| crystal | space group | method | atomic volume [Å^3/atom] | experimental value |
|---|---|---|---|---|
| AlLi₅H₈ | Cmmm | r²SCAN | 9.1 | - |
| Sc2Pt | Pnma | r²SCAN | 20.3 | volume 20.24 Å³/atom (diffraction) |